Simulation summary

| Formula | Symmetry | System | Theory | Remark | Result | experiment |
|---|---|---|---|---|---|---|
| MgInAsSe | R3m | - | DFT-HSE06 | - | computed band gap 1.3 eV | - |
| bromoform (CHBr3) | P63 | at 3 GPa | rVV10 | - | softest optical mode frequency at q = 0 (negative if unstable) 54.28 cm-1 | - |
| titanium dioxide (TiO2) | P6222 | - | rev-vdW-DF2 | - | atomic volume 20 A^3/atom | TiO2 (P42/mnm): volume = 10.41 Å³/atom (diffraction) |
| iridium(III) selenide (Ir2Se3) | R-3m | - | DFT (LDA) | doubtful: it includes the strain energy of another functional's geometry | ΔHf 0.1 eV/atom | - |
| Ag5Al4 | Immm | (010) in-plane biaxial strain of +1.2% | DFT-r2SCAN | - | DOS within ~0.2 eV of EF 0.340 states/eV per atom; total energy per atom referenced to zero strain 0.691 meV per atom; half-trace of the in-plane stress tensor (compression negative) 0.692 GPa | - |
| Lu3CP | Cmcm | - | HSE12 | - | DOS within ~0.2 eV of EF 0.397 states/eV per atom | - |
| C13H10N4Se5 | C2 | - | r2SCAN+D3(BJ) | - | D_calc 2.567 g cm⁻³; mean NN distance 1.267 angstrom; length of lattice vector a 18.65 angstrom; cell parameter along the b axis 5.962 angstrom; lattice parameter c 7.511 angstrom; ∠(a, c) of the conventional cell 107.0 deg | - |
| C2H8MgN2O4S2 | P21/c | - | HSE06+D3 | - | computed band gap 5.5 eV | - |
| C10H4N2S2 | P-1 | (010) in-plane biaxial strain of -1% | HSE06+D3 | - | computed direct gap Eg,dir 3.010 eV; directionally averaged hole effective mass (harmonic mean) 2.050 m_e | - |
| Ti6MgS2 | P-62m | - | DFT-r2SCAN | - | ΔHf -0.5 eV/atom | - |
| MgMn3SeSTe2 | Cm | keeping the MgCd3SeSTe2 lattice | DFT-PBEsol | - | computed band gap 0.3 eV | - |
| FeCo2Rh | C2/m | - | DFT-PBEsol | without LO-TO splitting | highest Γ-point phonon frequency 274 cm-1 | - |
| ordered Cs0.25K0.25Na0.5MgBi | I4mm | - | PBE0 | - | computed direct gap Eg,dir 1.255 eV | - |
| Ba3SrPb2O6 | P-3m1 | - | DFT (LDA) | doubtful: it includes the strain energy of another functional's geometry | ΔHf -2.4 eV/atom | - |
| CoNi4 | I4/mmm | keeping the RhNi4 lattice | DFT-PBEsol | - | mean NN distance 2.484 angstrom; avg. NN distance at the Co site (12 neighbors) 2.500 angstrom | - |
| ordered InAs0.25Sb0.75 | I222 | - | MS-B86bl | - | computed band gap 0.0 eV | - |